## O3-type NaCrS2 (R-3m)
r²SCAN+rVV10 results
volumetric mass density: 3.27 g cm⁻³
energy relative to competing phases: -110 meV per atom
E_coh: 4.04 eV per atom
expt.: density 3.3 g/cm³ (caswellsilverite, calculated from cell, X-ray)

## ScHfN (P3m1)
r²SCAN results
rigidity modulus: 73 GPa
Young modulus: 186 GPa

## Mg6SSe5 (C2/m, monoclinic)
HSE06 results
computed Eg: 2.8 eV

## AsSbSe2Te (R3m, rhombohedral)
the study of doping limits (r²SCAN+rVV10, against HSE06's band edges) results
n-type doping limit below the CBM: 0.29 eV
p-type dopability limit above the valence band edge: -0.23 eV

## As3In5Se3 (Pmm2, orthorhombic)
r²SCAN+rVV10 results
volumetric mass density: 5.39 g cm⁻³
energy relative to competing phases: 15 meV per atom
E_coh: 3.26 eV per atom

## AlCo2Ge (Fm-3m, cubic)
r²SCAN results
maximum local magnetic moment: 0.80 μB
μ0M: 0.34 T
magnitude of the spin polarisation of the Fermi-level density of states: 43 %
energetic preference for ferromagnetism over the lowest-lying alternative ordering: 54 meV per magnetic atom

## Al8AsCu16In7S16Se16 (P1, triclinic)
r²SCANh results
volumetric mass density: 4.74 g cm⁻³
energy relative to competing phases: 55 meV per atom

## Al2N3Ti5(01-12) (R-3m, rhombohedral)
r²SCAN results
remark: on (01−12), next to Ti
DFT-r2SCAN reaction barrier for NH3 dissociation from the adsorbed molecular precursor: 0.84 eV
DFT-r2SCAN transition-state energy for bond cleavage in NH3: -0.121 eV

## Cd4Mg8S16SnZn3 (I-4m2, tetragonal)
evGW0 results
computed Eg: 2.3 eV

## PtSiY (Pnma, orthorhombic)
r²SCAN results
mean atomic volume: 19 A^3/atom

## NaV2O4 (C2/c)
r²SCAN+U results
formation energy of a surface O vacancy: 4.57 eV

## chalcopyrite LiGaTe2 (I-42d)
r²SCAN results
volumetric mass density: 4.59 g cm⁻³
energy relative to competing phases: -30 meV per atom
E_coh: 2.98 eV per atom

## alpha-sodium antimony disulfide
r²SCAN results
mean atomic volume: 24 A^3/atom
expt.: NaSbS2 (P-1): volume 23.95 Å³/atom (diffraction)

## Ba4CoO12Re2 (R-3m, rhombohedral), neutral vacancy on the O sublattice (VO)
r²SCAN results
change in total supercell magnetisation on introducing a vacancy: -2 μB

## MnO28Ti3V8 (R-3, rhombohedral)
HSE06 results
computed smallest direct band-gap energy Eg,dir: 3.26 eV

## Ac4Pt3Te (P63/mmc, hexagonal)
r²SCAN results
K0: 64 GPa